1. ZrZn2 [P63/mmc]: DFT-r2SCAN cell volume per atom 17 Å³ per atom; vs measured: ZrZn2 (Fd-3m): volume 16.86 Å³/atom (diffraction)
2. Sr5ZnIn2 [Pbam]: DFT-r2SCAN (ρλ)_max (worst transport axis) 173 ×10⁻¹⁶ Ω m²
3. AuSnAs2 [C2/m]: DFT-r2SCAN unscreened Drude plasma energy 5.95 eV, minimum unscreened plasma energy over polarizations 4.92 eV, position of the lowest plasmon resonance 14.88 eV, localized surface plasmon resonance quality factor −ε1/ε2 at 633 nm 0.32, solar absorptance of an opaque sample 37 %, visible light transmittance of a 10 nm film 22 %
4. CrRuP [P-62m]: DFT-r2SCAN E_f -0.6 eV atom⁻¹
5. ordered Ta0.5Nb0.5ON [C2/m]: DFT-r2SCAN electric field gradient (EFG) Vzz at tantalum nuclei -8.90 ×10²¹ V/m², η of the EFG at Ta 0.68, magnitude of the Ta quadrupole coupling constant 682 MHz, maximum tantalum nuclear quadrupole resonance (NQR) frequency 139 MHz, electric field gradient (EFG) Vzz at niobium nuclei 6.40 ×10²¹ V/m², η of the EFG at Nb 0.26
6. TaNi2Ir [Cmcm], 193Ir Mössbauer spectrum: DFT-r2SCAN Ir isomer shift δ (vs. Ir metal) 1.18 mm/s
7. Ba2BiF8 [Imm2]: DFT-r2SCAN stiffness coefficient c11 104 GPa, stiffness coefficient c12 48.1 GPa, stiffness coefficient c13 41.8 GPa, stiffness coefficient c22 54.3 GPa, stiffness coefficient c23 43.6 GPa, stiffness coefficient c33 92.1 GPa
8. Cs2Cd3SiAs4 [C222]: r2SCAN+rVV10 shifted to the HSE06 gap refractive index n (λ → ∞) 3.00, high-frequency relative permittivity 8.97, optical constant n at 589 nm 3.70, long-wavelength birefringence 0.327, Δn at 589 nm 0.941, E_onset (direct absorption, α = 1/μm) 1.57 eV
9. SeS [P212121]: r2SCAN+rVV10 stiffness coefficient c44 10.9 GPa, stiffness coefficient c55 9.7 GPa, stiffness coefficient c66 7.3 GPa
10. NaSn3SbTe5 [R3m]: r2SCAN+rVV10 shifted to the HSE06 gap refractive index n (λ → ∞) 5.31, high-frequency relative permittivity 28.2, optical constant n at 589 nm 5.44, long-wavelength birefringence 0.504, Δn at 589 nm 1.000, E_onset (direct absorption, α = 1/μm) 0.49 eV
11. Zn2In3Ga9 [Immm]: DFT-r2SCAN N_3d(EF) of Zn in states/(eV·Zn atom) 0.012, N_5s(EF) of In in states/(eV·In atom) 0.13, N_5p(EF) of In in states/(eV·In atom) 0.21, N_4s(EF) of Ga in states/(eV·Ga atom) 0.081, N_4p(EF) of Ga in states/(eV·Ga atom) 0.27
12. MgHfRh2 [P4/mmm]: DFT-r2SCAN σ_abs/V for a small spherical nanoparticle in water at λ = 400–700 nm 20 μm²/μm³, σ_abs/V for a small spherical nanoparticle in water at λ = 700–1350 nm 4.7 μm²/μm³
13. Cs3BAs2 [C2/c]: r2SCAN+rVV10 energy offset between the first and second valence bands 0.00 eV
14. Tl3AgNp2S6 [C2/m]: r2SCAN+rVV10 me* (6° from [100]) 15 m0, effective mass of electrons along the crystallographic b axis 16 m0, electron effective mass at 6° from c* 40 m0
15. Li3Sc2PaS6 [C2/m]: DFT-r2SCAN calculated bandgap energy 0.0 eV
16. C15H13ClN4O [P-1]: r2SCAN+rVV10 energy offset between the first and second valence bands 0.00 eV
17. NiTiMoO6 [P42nm]: r2SCAN+U cell volume per atom 11 Å³ per atom
18. C2H10N2S4W [P212121]: r2SCAN+rVV10 E_f -0.4 eV atom⁻¹
19. C2H8Co2O8P2 [P21/c]: r2SCAN+rVV10 hole eff. mass (a direction) 4.0 m0, hole effective mass along b 4.9 m0
20. Pd6Bi [R-3m]: DFT-r2SCAN σ_abs/V for a small spherical nanoparticle in water at λ = 400–700 nm 19 μm²/μm³, σ_abs/V for a small spherical nanoparticle in water at λ = 700–1350 nm 4.4 μm²/μm³
21. SrMg4Zn [Pmma]: DFT-r2SCAN unscreened Drude plasma energy 4.45 eV, minimum unscreened plasma energy over polarizations 3.18 eV, position of the lowest plasmon resonance 10.31 eV, localized surface plasmon resonance quality factor −ε1/ε2 at 633 nm 0.93, solar absorptance of an opaque sample 27 %, visible light transmittance of a 10 nm film 22 %
22. ordered W0.25Mo0.75Fe2 [P3m1]: DFT-r2SCAN bulk modulus B0 207 GPa
23. CdZnAsI [R3m]: r2SCAN+rVV10 Cd 4d orbital occupancy per atom 10, centre of gravity of the occupied Cd 4d states with respect to the top of the valence band -9.42 eV, Zn 3d orbital occupancy per atom 10, centre of gravity of the occupied Zn 3d states with respect to the top of the valence band -6.97 eV, As 4s orbital occupancy per atom 1.8, centre of gravity of the occupied As 4s states with respect to the top of the valence band -10.74 eV
24. CrPt8Ga2 [C2/m]: DFT-r2SCAN cell volume per atom 15 Å³ per atom